PET-OMAD-S (machine-learned potential) predicts that hexagonal ScAlSi (P6̄2m) has a Hill shear modulus of 50.97 GPa, a Young's modulus (Voigt–Reuss–Hill average) of 129.6 GPa, a C11 of 158.2 GPa, a C12 of 78.32 GPa, a C13 of 54.20 GPa and a C33 of 163.5 GPa.
WC predicts that rhombohedral TiVMo₂O₆ (R3) (remark: doubtful) has a magnetic moment of 0.1 μB per atom.
r2SCAN+rVV10 gives tetragonal CdMgSn (P4/nmm) a mass per unit volume of 5.964 g cm⁻³, a mean nearest-neighbour distance of 2.920 Å, a unit-cell parameter a of 4.466 Å, a c-axis lattice parameter of 7.131 Å and an avg. NN distance at the Mg site (12 neighbors) of 3.110 Å.
DFT-PBEsol predicts that cubic Eu₂FeH₆ (Fm3̄m) (ε_biax = +0.5% in the (001) plane) (remark: without LO-TO splitting) has a maximum zone-center phonon frequency (no LO-TO splitting) of 1599 cm-1.
In experiments on unstrained Cu2GeS3 (Cc), the band gap is 1.59 eV (exciton photoluminescence). TM predicts that orthorhombic Cu₂GeS₃ (Imm2) (-2.25% axial strain in the [010] direction) has a calculated band-gap energy of 0.0 eV.
DD-RSH-CAM gives cubic TiRhP (F4̄3m) a calculated smallest direct gap of 2.496 eV.
DFT-r2SCAN gives hR24-WB₃ (remark: without LO-TO splitting) a maximum zone-center phonon frequency (no LO-TO splitting) of 980 cm-1.
optPBE-vdW gives cubic perovskite BaZrO₃ a highest Γ-point phonon frequency of the simulation cell of 775.4 cm-1.